First-principles data

## B2NP in Cm, No. 8
PBEsol results
lattice parameter a: 10.72 Å
unit-cell edge length b: 2.874 Å
lattice parameter c: 6.958 Å
conventional unit-cell parameter β: 106.1 degrees

## Zn3SeTe2 in Cmc21, No. 36
HSE06@PBE results
calculated width of the largest electronic gap close to EF: 1.768 eV
calculated HOMO-LUMO energy gap ΔEHL: 1.768 eV

## Zr2HfCN2(010) slab in Immm, No. 71, 9.2 Å slab
WC results
mean density of states in a window of roughly ±0.2 eV centred on EF: 0.235 states/eV per atom

## InSc2N3(100) slab in C2/m, No. 12, 6.8 Å slab
PBEsol results
surface energy σ: 1.07 J m-2

## ZnAl3(111) slab in Pm-3m, No. 221, 9.3 Å slab
PBEsol results
remark: doubtful
mean density of states in a window of roughly ±0.2 eV centred on EF: 0.399 states/eV per atom

## Mo3TeSe5, sheet
WC results
remark: doubtful
EA: 3.67 eV

## Fe4Sb3AsS4 in P1, No. 1
r2SCAN results
remark: doubtful
mh* (harmonic average over directions): 1.185 m₀

## ReMoS4 in Pm, No. 6, nanosheet, 3-layer stack
WC results
mean density of states in a window of roughly ±0.2 eV centred on EF: 0.472 states/eV per atom

## AlGa4As4Sb(100) slab in Imm2, No. 44, 8.3 Å slab
PBE results
calculated minimum vertical band gap: 0.768 eV

## ScLuSiGeO7 in P1, No. 1
PBE results
formation energy per atom: -2.91 eV atom⁻¹

## AlNi2O4 in I41/amd, No. 141
r2SCAN results
remark: not the ground state
highest spin moment of any atom: 1.375 Bohr magnetons

## Zr2PtNiSn2 in R3m
PBE results
mh* (harmonic average over directions): 0.586 m₀
G_VRH: 66.56 GPa
VRH Young's modulus: 170.2 GPa
elastic tensor component C11: 214.7 GPa
elastic tensor component C12: 85.80 GPa

## ordered Cd0.2Hg0.8S(11-20) slab in R3m, No. 160, 8.3 Å slab
PBEsol results
surface energy σ: 0.26 J m-2

## bcc columbium(110) slab, 9.2 Å slab
SCAN results
work function: 4.59 eV
lab value: work function = 4.63 eV ((110) face)

## Hf2TiC2N in I4mm, No. 107, V_Hf^{0} (next to 5 C and 1 N), 30 atoms per supercell, pure elements as reference
RPBE results
remark: doubtful: it includes the strain energy of another functional's geometry
E_form: 6.92 eV

## Sn2AuNi(11-20) slab in P-3m1, No. 164, 8.3 Å slab
rSCAN results
mean density of states in a window of roughly ±0.2 eV centred on EF: 0.684 states/eV per atom